Simulation summary

In experiments on O7Tl4V2 (P-3m1), the volume is 18.17 Å³/atom (293 K, diffraction). Within DFT-PBE, O<sub>7</sub>Tl<sub>4</sub>V<sub>2</sub> in P-3m1 is found to have an average volume per atom of 19.5 A^3/atom.
Within PBE+U, Co<sub>4</sub>EuSn<sub>6</sub> in I-42m is found to have a magnetic moment per atom of 0.00 Bohr magnetons per atom.
CuNiRhRu in F-43m was studied in PET-OMat-S (machine-learned potential), where its average volume per atom equals 12.9 A^3/atom.
Within DFT-PBEsol, C<sub>2</sub>GaMgSc in P-4m2 is found to have a heat of formation of 0.53 eV/atom.
CdHgS<sub>2</sub> in Cm (+0.5% [100] uniaxial strain) was studied in DFT (r2SCAN), where its average volume per atom equals 25.9 A^3/atom.
SSeW in R3m was studied in GFN1-xTB (tight binding), where its average volume per atom equals 17.5 A^3/atom.
AsCrLuS in P4/nmm was studied in PET-OMat-S (machine-learned potential) (remark: doubtful: it relaxed to a cell whose proportions differ from the given one's by over 8%; without LO-TO splitting), where its top zone-centre optical mode equals 342 cm⁻¹.
Au<sub>2</sub>Cu in P-3m1 (+0.75% equibiaxial strain in (0001)) was studied in AM05, where its calculated band gap equals 0.00 eV.
AgK<sub>2</sub>NbS<sub>4</sub> in Fddd was studied in revPBE (remark: doubtful), where its electron band mass equals 2.13 mₑ.
B<sub>4</sub>ThV in Cmmm was studied in DFT (r2SCAN), where its Debye temperature (elastic) equals 700.9 K.
AlCuRu in F-43m was studied in RPBE (remark: without LO-TO splitting), where its top zone-centre optical mode equals 271 cm⁻¹.
Within DFT-PBE, Si<sub>2</sub>TaZr in Pmc2<sub>1</sub> is found to have a volumetric mass density of 8.280 g/cm^3, an average nearest-neighbor distance ⟨d<sub>NN</sub>⟩ of 2.551 angstrom, a lattice parameter a of 3.788 angstrom, a lattice parameter b of 5.156 angstrom, a lattice constant c of 6.743 angstrom and a mean distance between the tantalum site and the 7 closest atoms of 2.716 angstrom.
Y3ScO6 in R-3 was studied in DFT (r2SCAN), where its calculated band gap equals 5.17 eV.
Pb<sub>3</sub>STe<sub>2</sub> in I4/mmm (ordered I4/mmm structure) was studied in PET-OMat-S (machine-learned potential), where its average volume per atom equals 32.8 A^3/atom.
RuNbO4 in Cmmm was studied in MACE-MPA-0 (machine-learned potential) (remark: without LO-TO splitting), where its top zone-centre optical mode equals 609 cm⁻¹.
Pb2ZrTiO6 in P4mm was studied in DFT-PBE, where its average volume per atom equals 14.3 A^3/atom.
La<sub>2</sub>O<sub>2</sub>Se in P-3m1 (+2% [0001] uniaxial strain) was studied in PET-OMat-S (machine-learned potential), where its ΔE vs. the undeformed cell equals 3.133 meV atom⁻¹ and its σ<sub>uniaxial</sub> (tensile > 0) equals 2.348 GPa.
S<sub>5</sub>V<sub>2</sub> in Pbam (pressurized to 1.5 GPa) was studied in DFT (r2SCAN), where its calculated band gap equals 0.00 eV.
BiMn<sub>2</sub>O<sub>6</sub>Sb in R3 (+1.5% equibiaxial strain in (0001)) was studied in PBE+U, where its maximum local spin moment equals 3.994 μB.
Within DFT-PBEsol, Cd<sub>2</sub>S<sub>6</sub>SeTeZn<sub>6</sub> in Pm ((100)-plane biaxial strain: +3%, cell clamped out of plane) is found to have an average nearest-neighbor distance ⟨d<sub>NN</sub>⟩ of 2.416 angstrom, a minimum distance from Te to its nearest neighbors of 2.589 angstrom and a longest Te–neighbour distance in the first coordination sphere of 2.645 angstrom.
HfO<sub>6</sub>Pb<sub>2</sub>Zr in R3m (pressurized to 1.5 GPa) was studied in DFT-PBE, where its calculated band gap equals 3.04 eV.
Within DFT-PBE, GeSi<sub>7</sub> in P-43m ((001)-plane biaxial strain: -3.6%, cell clamped out of plane) is found to have an average nearest-neighbor distance ⟨d<sub>NN</sub>⟩ of 2.323 angstrom, a minimum distance from Si to its nearest neighbors of 2.319 angstrom and a longest Si–neighbour distance in the first coordination sphere of 2.358 angstrom.
In the lab, AlZr3 (Pm-3m) shows a volume of 21.18 Å³/atom (diffraction). D019 AlZr<sub>3</sub> was studied in PET-OMAD-S (machine-learned potential), where its average volume per atom equals 20.4 A^3/atom.
AlCdScTe<sub>4</sub> in I-4 (with the lattice vectors of CdAlGaTe<sub>4</sub>) was studied in DFT-PBEsol, where its average nearest-neighbor distance ⟨d<sub>NN</sub>⟩ equals 2.668 angstrom and its mean distance between the scandium site and the 4 closest atoms equals 2.772 angstrom.